Formula	Symmetry	Case	Theory	Volume [Å³/atom]	measured
WSiC2	P-4m2	-	vdW-DF-cx	12.0	-
GeSiO4	P63mc	-	PET-MAD-S 1.6 (machine-learned potential)	18.7	-
NiAgIn	P3m1	uniaxial [1-100] strain of -2%	CHGNet 0.3.0 (machine-learned potential)	16.7	-
HfTiNb2Si4	Pm	+1.5% (100) biaxial strain	PET-OMAD-S (machine-learned potential)	15.7	-
Sr4Mg3CoF16	Cm	-	PBE+U	14.0	-
FeCoO2	P3m1	uniaxial [0001] strain of +1.5%	MACE-MPA-0 (machine-learned potential)	10.7	-
VWN2	Imm2	uniaxial [100] strain of -2%	r2SCAN	9.3	-
Ta3AlC2 MAX phase	-	-	PBEsol	13.0	volume 13.18 Å³/atom (293 K, diffraction)
TaMoCo6	P-6m2	-	PBEsol	11.4	-
ThCu2Pb2	P4/nmm	-	PET-MAD-S 1.6 (machine-learned potential)	22.3	-
WRu	Fd-3m	-	PBEsol	14.6	-
graphite (carbon)	P63/mmc	-	LDA	8.6	volume 8.82 Å³/atom (diffraction)
Pd2SeS3	Pc	-0.8% biaxial strain in the (001) plane	rev-vdW-DF2	19.3	-
Ni5Pd3	I4/mmm	-0.5% (001) biaxial strain	MEAM (force field)	12.6	-
GaAl3P3As	Cm	+2% (001) biaxial strain	GFN1-xTB (tight binding)	22.2	-
FePt	P-6m2	-	EAM (force field)	12.4	FePt (P4/mmm): volume 13.80 Å³/atom (diffraction)